First-principles data

## monoclinic In8AlGaP2As8 (Pm)
PET-OMat-S (machine-learned potential) results
cell volume per atom: 28 Å³ per atom

## Li2TaNbO6 (Amm2)
PBEsol results
cell volume per atom: 14 Å³ per atom

## monoclinic ordered Al0.75Ga0.25N (Pm)
PBE results
cell volume per atom: 11 Å³ per atom

## cubic BiCl3 (bismuth(III) chloride) (Pm-3m)
PBE results
cell volume per atom: 41 Å³ per atom
lab value: BiCl3 (Pna21): volume = 27.58 Å³/atom (diffraction)

## orthorhombic HfTaTi2Ge4Si4 (C222)
PET-MAD-S 1.6 (machine-learned potential) results
cell volume per atom: 15 Å³ per atom

## triclinic Ga2ScAlO6 (P1)
r2SCAN results
cell volume per atom: 11 Å³ per atom

## orthorhombic ordered Hf0.5Ti0.5Si2 (F222)
MACE-MPA-0 (machine-learned potential) results
cell volume per atom: 15 Å³ per atom

## tetragonal KYCdN2 (P-4m2)
PBEsol results
cell volume per atom: 22 Å³ per atom

## TlInS2-II (R-3m)
PET-MAD-S 1.6 (machine-learned potential) results
cell volume per atom: 24 Å³ per atom
lab value: volume = 23.39 Å³/atom (diffraction)

## tetragonal ordered Si2.5Ge1.5C (I-4m2)
PET-OMAD-S (machine-learned potential) results
cell volume per atom: 16 Å³ per atom

## tetragonal Lu2VAsO8 (I-4m2)
PET-OMat-S (machine-learned potential) results
cell volume per atom: 13 Å³ per atom

## Pb2ZrTiO6 (P4mm)
PBEsol results
cell volume per atom: 14 Å³ per atom

## rhombohedral ordered Mg0.25Zn0.75O (R3m)
r2SCAN results
cell volume per atom: 12 Å³ per atom

## tetragonal HfZr2N3 (I4/mmm)
PBEsol results
cell volume per atom: 12 Å³ per atom

## cubic Tl3NbSe4 (I-43m)
PET-MAD-S 1.6 (machine-learned potential) results
cell volume per atom: 32 Å³ per atom

## rhombohedral ordered Mg0.5Zn0.5Se (R3m)
RPBE results
cell volume per atom: 27 Å³ per atom

## zinc-blende tantalum(IV) carbide
PBEsol results
cell volume per atom: 14 Å³ per atom
lab value: TaC (Fm-3m): volume = 11.04 Å³/atom (diffraction)

## orthorhombic BaFe2S3 (Cmcm)
PBEsol results
cell volume per atom: 19 Å³ per atom
lab value: volume = 21.70 Å³/atom (diffraction)

## PbSiO3 (Cm)
SevenNet-l3i5 (machine-learned potential) results
cell volume per atom: 15 Å³ per atom
lab value: PbSiO3 (P2/c): volume = 14.93 Å³/atom (diffraction)

## triclinic Bi2Sb2STe5 (P1)
LDA results
cell volume per atom: 30 Å³ per atom

## cubic Fe (elemental iron) (Fm-3m)
PBEsol results
remark: doubtful
cell volume per atom: 10 Å³ per atom
lab value: volume = 11.58 Å³/atom (diffraction)

## cubic MgO (magnesium monoxide) (F-43m)
SevenNet-l3i5+D3(BJ) (machine-learned potential) results
cell volume per atom: 12 Å³ per atom
lab value: MgO (Fm-3m): volume = 9.35 Å³/atom (300 K, diffraction)

## chalcopyrite cadmium germanium diarsenide (I-42d)
PET-OMat-S (machine-learned potential) results
cell volume per atom: 26 Å³ per atom

## hexagonal antiperovskite Ba3NBi
PBE results
cell volume per atom: 35 Å³ per atom